Computed values

Task: estimate the DFT (r2SCAN) result for rock-salt AgCl (Fm-3m, no. 225).
Answer: net magnetic moment μ 0.00 Bohr magnetons per atom

Q: What does DFT (r2SCAN) give for beta-Mg2P2O7 (C2/m)?
A: The net magnetic moment μ is 0.00 Bohr magnetons per atom.

Task: estimate the DFT (r2SCAN) result for La4Ni2ZnSn (I4/mcm, no. 140).
Answer: crystal density 6.65 g/cm^3, E_coh 4.16 eV per atom and N(E_F) 0.976 per eV per atom

Task: estimate the DFT (r2SCAN) result for the CaNi3Zn2(10-10) surface (P6/mmm, no. 191).
Answer: DFT-r2SCAN reaction barrier for NH3 dissociation starting from the free molecule and clean surface 0.00 eV, energy barrier for NH3 dissociation from the molecularly adsorbed state (r²SCAN) 0.42 eV, r2SCAN transition-state energy for NH3 dissociation -0.33 eV, r2SCAN energy change on adsorption of NH3 without dissociation -0.75 eV and r2SCAN energy of NH3 fragments coadsorbed on neighboring sites -1.96 eV

In the lab, InS (Pnnm) shows a volume of 23.29 Å³/atom (diffraction).
Task: estimate the r²SCAN+rVV10 result for orthorhombic InS (Pnnm).
Answer: atomic volume 23.7 Å^3/atom

Q: What does DFT (PBEsol) give for Pb3ZnTiGe4O14 (C2, no. 5)?
A: The formation energy per atom is -1.74 eV per atom.

Q: What does PBE with harmonic transition-state theory and trapping give for H in W with 4 ppm vacancies at 480 °C?
A: The log₁₀ Φ (Φ in mol·m⁻¹·s⁻¹·Pa^−0.5) is -15.10.

Task: estimate the HSE06 defect energies in mass-action equilibrium result for CuAlO2 doped to 10^19.3 cm⁻³ with magnesium, grown at 500 °C in 10^−1 bar of hydrogen with anion and copper shares of 0.62 and 1 respectively, and subsequently annealed at 410 °C (remark: hydrogen from H2 or its compound with the anion, whichever gives it the lower chemical potential; an upper limit).
Answer: common logarithm of the compensating charge per cubic centimetre 12

Q: What does DFT (PBE) give for the La5InN4(010) surface (Cmmm, no. 65)?
A: The γ_surf is 0.34 J m⁻².

Task: estimate the r²SCAN+rVV10 result for the (311) surface of Ru2TiSi (Fm-3m).
Answer: work function Φ 3.69 eV

Task: estimate the HSE (33% exact exchange) defect energies with mass action result for CuGaSe2 doped with zinc (10^16 atoms/cm³) and silver (10^20.7 atoms/cm³), grown in 10^0 bar of hydrogen at 950 °C (anion share 1, copper share 1) and subsequently heat-treated at 400 °C.
Answer: common logarithm of the compensating charge per cubic centimetre 17.82 and supersaturation (μ − μ_sat) -0.0952 eV

Task: estimate the r²SCAN+rVV10 result for the Ti3Al2N2(0001) surface (R-3m, no. 166).
Answer: work function Φ 4.15 eV

Task: estimate the r²SCAN+rVV10 result for the ThOSe(001) surface (P4/nmm, no. 129).
Answer: E_vac − E_VBM (semilocal DFT) 6.21 eV and CBM depth below vacuum (semi-local functional) 5.04 eV

Task: estimate the DFT (r2SCAN) result for YSbO4 (I4_1/a, no. 88).
Answer: atomic volume 12.6 Å^3/atom

Task: estimate the DD-RSH-CAM, with the vacuum from r²SCAN+rVV10 result for the (0001) surface of TlSbO3 (P-31c).
Answer: ionisation energy of the most stable surface (DD-RSH-CAM) 5.85 eV and EA (DD-RSH-CAM) 1.81 eV

Task: estimate the DFT (r2SCAN) result for PbBiO(PO4) (C2/m, no. 12).
Answer: theoretical bandgap energy 3.35 eV

Task: estimate the DFT (r2SCAN) result for KAgO (I4/mmm).
Answer: net magnetic moment μ 0.00 Bohr magnetons per atom

Task: estimate the VASP (LAK) result for InP on SiGe6Sn at +1% strain, cation first (remark: positive if it keeps its carrier in the second material).
Answer: VBO 1.12 eV and CBM offset 0.286 eV

Task: estimate the an optimally tuned hybrid (PBE-based) result for Cu2B3N3I2 (P321, no. 150).
Answer: tuned short-range Fock exchange fraction α 28.8 % and quadratic spread of the Wannier function used to tune the functional 0.55 Å²

Q: What does DFT (r2SCAN) give for the LaThPa8(001) surface (P4/nmm, no. 129)?
A: The γ_surf is 0.61 J m⁻².

Task: estimate the r²SCAN+rVV10 result for the Hf2Ge3Se(010) surface (Cmcm, no. 63).
Answer: γ_surf 0.56 J m⁻²

In the lab, Ca2AsI (R-3m) shows a volume of 31.10 Å³/atom (diffraction).
Task: estimate the r²SCAN+rVV10 result for Ca2AsI (R-3m, no. 166).
Answer: atomic volume 30.4 Å^3/atom

Task: estimate the DFT (r2SCAN) result for Ta6AsSe3 (P2_1/m, no. 11).
Answer: net magnetic moment μ 0.00 Bohr magnetons per atom

Task: estimate the VASP (PBE, half hole) result for HS–Si–Si(O)–CH3 dimers at −0.5% strain.
Answer: Si 2p XPS shift of the right-hand atom 0.59 eV

In the lab, VIr3 (Pm-3m) shows a volume of 13.83 Å³/atom (diffraction).
Q: What does DFT (PBE) give for VIr3 (Pm-3m, no. 221)?
A: The atomic volume is 14.1 Å^3/atom.

Q: What does DFT (r2SCAN) give for LiOH (P4/nmm, no. 129)?
A: The theoretical bandgap energy is 4.84 eV.

Q: What does RPBE give for the Zr2SiAs3(010) surface (Pmc2_1, no. 26)?
A: The hydrogen adsorption energy calculated with the RPBE functional is -0.51 eV.

Task: estimate the PET-MAD result for the (001) surface of YCo2Si2 (I4/mmm).
Answer: transition-state energy for NH3 dissociation (MLIP energies and geometries) -0.04 eV, MLIP molecular adsorption energy of NH3 (MLIP-relaxed structures) -0.94 eV and MLIP energy of adjacent coadsorbed NH3 fragments (MLIP-relaxed structures) -0.90 eV

Q: What does DFT (r2SCAN) give for LiMgF3 (R3c, no. 161)?
A: The crystal density is 2.97 g/cm^3, the formation energy with respect to competing phases is 13 meV per atom and the E_coh is 4.74 eV per atom.

Task: estimate the hybrid DFT (HSE06) result for TlSbF8 (P-1, no. 2).
Answer: theoretical minimum direct band gap 5.34 eV

Task: estimate the hybrid DFT (HSE06) result for YInF6 (Amm2, no. 38).
Answer: theoretical bandgap energy 6.44 eV

Task: estimate the DFT (PBE) result for the BaRh2Si2(001) surface (I4/mmm, no. 139).
Answer: γ_surf 0.77 J m⁻²